| Formula | Symmetry | System | Theory | Remark | Highest zone-center phonon frequency [cm-1] | observed |
|---|---|---|---|---|---|---|
| Pb6ZnS7 | R-3m | - | MACE-MPA-0 (machine-learned potential) | without LO-TO splitting | 272 | - |
| β-gallium(III) nitride | - | -1.5% uniaxial strain parallel to [111] | DFT (PBE) | without LO-TO splitting | 529 | unstrained GaN (F-43m): highest zone-centre phonon = 552 cm⁻¹ |
| PbSi5N8 | Pm | - | PET-OMAD-S (machine-learned potential) | without LO-TO splitting | 989 | - |
| Ba2TiPbO6 | P4mm | - | MACE-MPA-0 (machine-learned potential) | without LO-TO splitting | 685 | - |
| ordered Hf0.25Ti0.75Si2 | Amm2 | - | PET-OMAD-S (machine-learned potential) | without LO-TO splitting | 458 | - |
| GaAlP2 | P3m1 | - | PET-OMAD-S (machine-learned potential) | without LO-TO splitting | 430 | - |
| rutile stannic oxide | P42/mnm | +2% equibiaxial strain in (110), other strain components zero | DFT-LDA | without LO-TO splitting | 710 | unstrained SnO2 (rutile, P42/mnm): highest zone-centre phonon = 779.5 cm⁻¹ (powder, 80 K, Raman spectroscopy) |
| SiO2 | P6322 | - | Tersoff (force field) | without LO-TO splitting | 1238 | SiO2 (P42/mnm): highest zone-centre phonon = 966.2 cm⁻¹ (Raman) |
| Sn4SSeTe2 | Pm | - | rVV10 | without LO-TO splitting | 239 | - |
| iridium monosilicide | P213 | +1% uniaxial deformation along [001], cell otherwise fixed | DFT (PBEsol) | without LO-TO splitting | 354 | - |
| ordered MgS0.5Se0.5 | P3m1 | - | DFT (PBEsol) | without LO-TO splitting | 331 | - |
| Na4RuO4 | I4/m | - | MACE-MPA-0 (machine-learned potential) | without LO-TO splitting | 622 | - |